Sr<sub>3</sub>Ga<sub>3</sub>Ge<sub>2</sub>SbO<sub>14</sub> (space group P321) by r2SCAN meta-GGA → theoretical electronic band gap 3.92 eV
PtZrO<sub>4</sub> (space group P-42<sub>1</sub>m) by HSE06 hybrid DFT → theoretical electronic band gap 2.70 eV
K4BaCu6O12 (space group Cmmm) by r²SCAN+U → theoretical electronic band gap 1.32 eV
alpha-As<sub>4</sub>S<sub>4</sub> by HSE06 hybrid DFT → theoretical electronic band gap 2.10 eV [observed: optical gap 2.4 eV (realgar, photoconductivity)]
KTi3Sb4Te (space group P6/mmm) by r²SCAN+rVV10 → theoretical electronic band gap 0.00 eV
GaTaO<sub>4</sub> (space group C2/m) by HSE06 hybrid DFT → theoretical electronic band gap 5.82 eV [observed: GaTaO4 (P2/c): band gap 4.61 eV (powder, diffuse reflectance)]
NaLaTi<sub>2</sub>O<sub>6</sub> (space group R3) by DD-RSH-CAM with spin-orbit coupling → theoretical electronic band gap 4.74 eV
Ba<sub>23</sub>Sr<sub>6</sub>CuO<sub>30</sub> (space group P1) by PBE0 → theoretical electronic band gap 3.40 eV